Computed values

DFT (PBEsol) run on Hg₈SeTe₇ [Pmm2] finished: cell volume per atom = 33.8 Å3/atom
rev-vdW-DF2 run on WNb3S7Te [Pm], -1.2% biaxial strain in the (001) plane finished: cell volume per atom = 19.6 Å3/atom
DFT (r2SCAN) run on AgGaTe2 [I-42d], at 2 GPa finished: cell volume per atom = 29.5 Å3/atom; vs measured: AgGaTe2 (I-42d) at ambient pressure: volume 29.51 Å³/atom (diffraction)
PET-OMAD-S (machine-learned potential) run on Sn₅Mg₂Se₃Te₄ [Imm2] finished: cell volume per atom = 27.5 Å3/atom
DFT (r2SCAN) run on Hg₂Pb₂SnSe₅ [I4/mmm], P = 4 GPa finished: cell volume per atom = 25.1 Å3/atom
hybrid DFT (HSE06) run on Eu₂Zn₇Al [P4̄m2], uniaxial [110] strain of +2% finished: cell volume per atom = 20.6 Å3/atom
MACE-MPA-0 (machine-learned potential) run on CaSc₂Ni [P4/mmm] finished: cell volume per atom = 23.4 Å3/atom
MACE-MPA-0 (machine-learned potential) run on Si₇GeSn₆ [Imm2], P = 2 GPa finished: cell volume per atom = 25.7 Å3/atom
PET-OMat-S (machine-learned potential) run on Na₂Pt₄SeS₅ [Cm] finished: cell volume per atom = 21.6 Å3/atom
DFT (r2SCAN) run on Mg₃NbAu₄ [P4/mmm] finished: cell volume per atom = 17.4 Å3/atom
hybrid DFT (HSE06) run on AgSbF4 [P4/mmm] finished: cell volume per atom = 14.8 Å3/atom
SG4 run on Pd₂AuCuSn₄ [P3̄m1] finished: cell volume per atom = 19.9 Å3/atom
HISS run on LaCoIrAsP [C222] finished: cell volume per atom = 17.4 Å3/atom
DFT (r2SCAN) run on Pb6S2SeTe3 [Pmmm], +1.5% biaxial strain in the (001) plane finished: cell volume per atom = 32.1 Å3/atom
DFT (PBEsol) run on Pb₃Hg₂Se₂Te₃ [Immm] finished: cell volume per atom = 29.2 Å3/atom
DFT (PBEsol) run on Ga₂AlP₃ [F222] finished: cell volume per atom = 16.0 Å3/atom